* tetragonal HfTiN2O (space group I4mm, No. 107): WC computed direct gap Eg,dir 1.344 eV
* Sn7Se5Te2 (space group R-3m), +6.75% shear strain between [11-20] and [0001]: r2SCAN (remark: without LO-TO splitting) highest phonon wavenumber at q = 0 (without LO–TO splitting) 161 cm-1
* orthorhombic CaEuPdPtGe6 (space group Amm2, No. 38): HSEsol cell volume per atom 19 Å³/atom
* orthorhombic SrYAgSeTe2 (space group Cmcm, No. 63): HLE16 me* 0.73 m₀
* tetragonal AgCuZnSiSe4 (space group I-4, No. 82): SCAN0 computed direct gap Eg,dir 2.374 eV
* Ti4FeS4 (space group I4/m): PET-OMat-S (machine-learned potential) G_Hill 63.10 GPa, VRH-averaged elastic modulus E 158.7 GPa, single-crystal elastic constant C11 173.0 GPa, single-crystal elastic constant C12 86.50 GPa, single-crystal elastic constant C13 68.71 GPa, single-crystal elastic constant C33 188.8 GPa
* HfTiNiW3 (space group R3m): vdW-DF2 (remark: doubtful: it includes the strain energy of another functional's geometry) mixing enthalpy with respect to F-43m HfTiNi4 and F-43m HfTiW4 112.3 meV atom⁻¹
* rhombohedral Zr2TiTe6 (space group R-3, No. 148): rVV10 B0 31 GPa
* tetragonal Ca2IrZnC (space group P4/mmm, No. 123): PBEsol E_form -0.2 eV atom⁻¹
* rhombohedral Hg5S3SeTe (space group R3m, No. 160): r2SCAN E_form -0.2 eV atom⁻¹
* hexagonal Ca2Zn2SiGe (space group P-6m2, No. 187): PBEsol lowest optical-branch frequency at the BZ center (negative for an imaginary mode) 58.33 cm-1
* Zn2CdHgS3Se (space group Pm), +2.4% biaxial strain in the (001) plane: r2SCAN lowest optical-branch frequency at the BZ center (negative for an imaginary mode) 30.22 cm-1
* B2 NiMn, +4.5% uniaxial strain along [111]: r²SCAN+rVV10 electronic density of states near the Fermi level (within about 0.2 eV) 0.523 states/eV per atom, Fermi velocity averaged over the Fermi surface 4.287 10⁵ m/s, degree of spin polarisation around EF -38.99 %, maximum local spin moment 3.884 μ_B, strain energy Es 21.23 meV atom⁻¹, uniaxial stress (tension positive) 11.54 GPa
* tetragonal ZrWIr6 (space group P4/mmm, No. 123): r2SCAN ρ 19.81 g cm⁻³, avg. NN distance rNN 2.718 angstrom, unit cell dimension a 5.541 angstrom, unit cell dimension c 3.900 angstrom, mean distance d_avg of the 12 nearest atoms from the Zr site 2.796 angstrom
* rhombohedral V3InO6 (space group R3, No. 146): LDA (remark: doubtful: it includes the strain energy of another functional's geometry) E_form -2.3 eV atom⁻¹
* hcp Lu, +1% biaxial strain in the (11-20) plane: HSE06 computed band-gap energy 0.0 eV; vs experiment: unstrained Lu (P63/mmc): band gap = 0 eV (a metal, no gap)
* orthorhombic HfGe2 (space group Cmcm, No. 63), +2% uniaxial strain along [001], other dimensions held: mTASK computed band-gap energy 0.0 eV; vs experiment: unstrained HfGe2 (Cmcm): band gap = 0 eV (a metal, no gap)
* tetragonal V5Mo2 (space group I4/mmm, No. 139), at 5 GPa: PET-OMAD-S (machine-learned potential) (remark: without LO-TO splitting) highest phonon wavenumber at q = 0 (without LO–TO splitting) 295 cm-1
* rhombohedral CdBi2PbO6 (space group R3, No. 146): ωB97X cell volume per atom 16 Å³/atom
* Tl2PdHgI6 (space group C2/m): mBEEF (remark: doubtful) hole effective mass (harmonic mean over directions) 1.504 m₀
* monoclinic Ag2CdGeTe2Se2 (space group C2, No. 5), -1.5% biaxial strain in the (100) plane: PBEsol (remark: without LO-TO splitting) highest phonon wavenumber at q = 0 (without LO–TO splitting) 253 cm-1
* cubic MgTiAuPt (space group F-43m, No. 216): LDA (remark: doubtful: it includes the strain energy of another functional's geometry) E_form -0.7 eV atom⁻¹
* rhombohedral LuScB2O6 (space group R-3, No. 148), +0.5% uniaxial strain along [0001]: PET-OMat-S (machine-learned potential) strain energy Es 0.113 meV atom⁻¹, uniaxial stress (tension positive) 0.680 GPa
* tetragonal AlSnSe2 (space group I4/mcm, No. 140): MACE-MPA-0 (machine-learned potential) E_form -0.6 eV atom⁻¹
* tetragonal Co2Pt8ZnCd (space group I4/mmm, No. 139), at 15 GPa: r2SCAN volumetric strain -5.630 %
* monoclinic Mg3ZrTi2N6 (space group C2/m, No. 12): PBEsol (remark: doubtful) me* 0.39 m₀
* rhombohedral Y3N2 (space group R-3m, No. 166): HSE06 computed band-gap energy 0.0 eV
* β-ErH2 (space group Fm-3m, No. 225), -1% biaxial strain in the (110) plane: PBEsol+SOC electronic density of states near the Fermi level (within about 0.2 eV) 1.843 states/eV per atom, maximum local spin moment 2.394 μ_B, maximum on-site orbital magnetic moment (absolute value) 3.388 μ_B; vs experiment: unstrained ErH2 (Fm-3m): ordered moment = 2.75 μB (powder, for Er, 166Er Mössbauer hyperfine field)
* monoclinic Ag2CdSnS4 (space group Pm, No. 6), +1.5% uniaxial strain along [100]: PET-OMat-S (machine-learned potential) (remark: without LO-TO splitting) highest phonon wavenumber at q = 0 (without LO–TO splitting) 323 cm-1
* Nowotny–Juza LiMgAs: MS-PBEl E_form -0.8 eV atom⁻¹
* CdZn2Se3 (space group Imm2), at 1 GPa: PBEsol (remark: doubtful) total (electronic + ionic) dielectric constant 11
* monoclinic Be2Ge2P3Sb (space group C2, No. 5): r2SCAN E_form -0.2 eV atom⁻¹